DFT results

LiOH·2H$_2$O [Fdd2, no. 43] / r2SCAN+rVV10 / volume: 7.4 Å³/atom
ZrMoI2Br4 [C2/m] / r2SCAN+U+rVV10 / volume: 32.6 Å³/atom
KTlF4 [I41/a] / r²SCAN / volume: 15.7 Å³/atom
MnNbV2O6 [R3] / r2SCAN+rVV10 / volume: 10.8 Å³/atom
MnCrF6 [P-1] / GGA-PBE / volume: 12.8 Å³/atom
ordered Mg$_{2.5}$Zn$_{0.5}$As$_2$ [P3m1, no. 156] / r2SCAN+rVV10 / volume: 20.4 Å³/atom
AsPO4 [Pnma] / r2SCAN+rVV10 / volume: 12.4 Å³/atom [experiment: volume = 12.71 Å³/atom (diffraction)]
Dy2SiTe [Pm] / GGA-PBEsol / volume: 26.0 Å³/atom
BiKLi$_2$ [Fm$\bar{3}$m, no. 225] / r²SCAN / volume: 24.7 Å³/atom
AuCs [P2$_1$3, no. 198] / r²SCAN / volume: 40.8 Å³/atom [experiment: AuCs (Pm-3m): volume = 38.60 Å³/atom (293 K, diffraction)]
β-O$_2$Sb, non-spin-polarized / r²SCAN / volume: 12.9 Å³/atom [experiment: O2Sb (C2/c): volume = 12.66 Å³/atom (diffraction)]
Br$_2$Te$_2$Th [C2/m, no. 12] / rev-vdW-DF2 / volume: 34.2 Å³/atom
Ge$_2$IrLaSi [Imm2, no. 44] / r²SCAN / volume: 19.4 Å³/atom
BaMg2P2 [P-3m1] / HSEsol / volume: 24.5 Å³/atom
AsPtU [P6$_3$mc, no. 186] / r²SCAN / volume: 21.1 Å³/atom
B5PS4 [P3m1] / HSE / volume: 14.8 Å³/atom
O$_3$PbSn [Fd$\bar{3}$m, no. 227] / r²SCAN / volume: 15.0 Å³/atom [experiment: volume = 15.39 Å³/atom (diffraction)]
CsPb3O6 [C2/m], no spin / r²SCAN / volume: 21.0 Å³/atom
Be$_3$Cr$_2$F$_{12}$ [R$\bar{3}$, no. 148] / r2SCAN+U+rVV10 / volume: 10.0 Å³/atom
BC$_5$La [C2, no. 5] / r²SCAN / volume: 11.6 Å³/atom
Fe$_3$Rh [Fm$\bar{3}$m, no. 225] / GGA-PBE / volume: 12.7 Å³/atom
AcAgMgP$_2$ [P3m1, no. 156] / r²SCAN / volume: 23.5 Å³/atom
Cu5Ti2I13 [P1] / r2SCAN+rVV10 / volume: 31.5 Å³/atom
Lu$_2$Po$_2$S [R$\bar{3}$m, no. 166] / HSE06+D3 / volume: 28.1 Å³/atom